Calculated properties

cation-first In<sub>2</sub>PAs-on-AlGaSb<sub>2</sub> heterojunction at a strain of −1% | VASP (LAK) (remark: positive if it keeps its carrier in the second material) | valence band edge offset 0.616 eV | ΔE<sub>c</sub> -0.477 eV
cubic AcOF (actinium oxyfluoride) [#216] | r2SCAN | formation energy -4.09 eV per atom
WMo7N12 [C2] | r2SCAN | calculated density 8.53 g/cm^3 | crystal binding energy relative to isolated atoms 5.73 eV per atom | density of states at the Fermi energy 0.05 per eV per atom
10 µm of 3C-SiC, doped to 1e16 cm⁻³ | PBE electron-phonon scattering with PBE bands corrected to HSE06, in an energy-diffusion equation | electron drift speed at breakdown 1.39 10⁷ cm/s
copper(I) iodide-V | HSE06+D3 | formation energy -0.26 eV per atom [experiment: CuI (zincblende, F-43m): formation enthalpy -68 kJ/mol]
InAlS2 [C2/c] | r2SCAN+rVV10 | formation energy -0.95 eV per atom
fluorite-type NbH2 [Fm-3m] | r2SCAN+rVV10 | formation energy -0.29 eV per atom
hexagonal Lu<sub>9</sub>Ba [#187] | PBE | calculated density 9.20 g/cm^3 | energy relative to competing phases 81 meV per atom | crystal binding energy relative to isolated atoms 3.86 eV per atom | density of states at the Fermi energy 1.66 per eV per atom
cubic OsMn [#221] | r2SCAN | formation energy -0.05 eV per atom
orthorhombic CrLiGeO<sub>4</sub> [#26], ion: Li, by: vacancy, directions: 1 | r2SCAN+U (on a learned potential's structures, which DFT didn't relax again where its forces were small, with any size correction from that potential's own relaxations) | E<sub>m</sub>(V_Li) 0.04 eV
PbSb2O6-type strontium metaantimonate [#162] | the study of doping limits (r2SCAN, against HSE06's band edges) | p-type Fermi level limit above E<sub>v</sub> 1.04 eV | n-type doping limit below the CBM -0.75 eV
trigonal ThPbI<sub>6</sub> [#163] | r2SCAN+rVV10 | formation energy -1.15 eV per atom
tetragonal AlTh<sub>2</sub> [#140] | PBE | net magnetization 0.00 Bohr magnetons per atom
tetragonal KLaF<sub>4</sub> (potassium lanthanum fluoride) [#141] | HSE06 | calculated minimum vertical gap between the valence and conduction bands 9.25 eV
tetragonal MgTeO<sub>4</sub> [#109] | r2SCAN | calculated density 5.41 g/cm^3 | energy relative to competing phases 47 meV per atom | crystal binding energy relative to isolated atoms 4.28 eV per atom
tetragonal LaHCl [#129] | r2SCAN | maximum local magnetic moment 0.16 μ_B | J<sub>s</sub> 0.00 T | magnitude of the spin polarization at the Fermi level 0.0 % | lowest energy among non-FM spin configurations, referenced to FM -5 meV per magnetic atom
tetragonal Sn<sub>4</sub>PtIr<sub>3</sub>Ba<sub>2</sub> [#99] | PBE | net magnetization 0.00 Bohr magnetons per atom
C in Al20Ga26B2N48 at −1.5% strain | Our DFT code (r2SCAN, Freysoldt) | energy depth of the (+/−) defect level 0.229 eV | correlation energy U of the defect center 0.0532 eV
cubic PoO<sub>2</sub> (polonium dioxide) [#225] | r2SCAN | atomic volume 13.5 Å³ per atom [experiment: volume 15.33 Å³/atom (diffraction)]
ScMo3 [Pm-3n], (100) surface | r2SCAN | electron work function 3.71 eV
Ir-covered Rh(111) at a strain of −1% | RPBE | ε<sub>d</sub> − E<sub>F</sub> -2.21 eV | lowest second-layer exchange energy -0.07 eV | height of OH above the scaling line 0.15 eV
rhombohedral MgBa<sub>2</sub>C<sub>6</sub>O<sub>6</sub>N<sub>6</sub> [#148] | r2SCAN | formation energy -1.32 eV per atom
cubic AuCa<sub>3</sub>N(110) [#221] | PBE | electron work function 2.64 eV
ruthenium (0001) with an overlayer of platinum (strain −2%, temperature 300 °C, pressure 10000 Pa) | RPBE (remark: counted from water less hydrogen) | ΔE_O 2.40 eV